GLLB-SC run on CuPt-ordered GaAlAs2 (R3m, rhombohedral) finished: theoretical E_gap = 1.50 eV
r²SCAN run on MgZnO2 (R-3m, rhombohedral) finished: theoretical E_gap = 3.38 eV [experiment: MgZnO2 (alloy, P63mc): band gap 4.5 eV (film)]
revPBE+D3(BJ) run on CdZn3O4 (Pm), on the lattice of MgZn3O4 finished: theoretical E_gap = 0.49 eV [experiment: CdZn3O4 (alloy, P63mc): band gap 2.46 eV (film, near-band-edge luminescence)]
GGA-PBE run on Cu2PbSnSe4 (I-4, tetragonal), cell parameters taken from Cu2PbGeSe4 finished: theoretical E_gap = 0.00 eV
rSCAN run on SnO, sheet, +4% uniaxial strain along a shortest lattice vector finished: theoretical E_gap = 3.23 eV
LDA run on MgZnSe2 (P3m1, trigonal) finished: theoretical E_gap = 1.67 eV
LDA run on Ta2Zr2C3Si (R3m, rhombohedral) finished: theoretical E_gap = 0.00 eV
GGA-PBEsol run on InAlPAs (R3m, rhombohedral), under biaxial strain of +3% in the (0001) plane finished: theoretical E_gap = 0.66 eV
HSE06@PBE run on rhombohedral KAsF6 (R-3), -1.5% uniaxial strain along [11-20] finished: theoretical E_gap = 7.26 eV
GGA-PBEsol run on Sn2CdP2 (P4mm), at 10 GPa finished: theoretical E_gap = 0.00 eV
HSE06+D3(BJ)-ATM run on InGaS3 (R32, rhombohedral) finished: theoretical E_gap = 1.33 eV [experiment: InGaS3 (P61): band gap 2.73 eV (imaging spectroscopic ellipsometry)]
GW (G₀W₀@PBE) run on rock salt lead selenide finished: theoretical E_gap = 0.78 eV [experiment: band gap 0.26 eV (295 K, optical absorption edge)]
r2SCAN+rVV10 run on ScP2S4I (P4/mmm, tetragonal) finished: theoretical E_gap = 0.00 eV
GW (G₀W₀@PBE) run on Li7Ag2N3 (R-3m) finished: theoretical E_gap = 0.90 eV
GGA-PBEsol run on BaSrSb4O12 (P2/m) finished: theoretical E_gap = 2.92 eV
GLLB-SC run on HfZr2TiO8 (P2, monoclinic), applied [010]–[001] shear of +2.25% finished: theoretical E_gap = 5.46 eV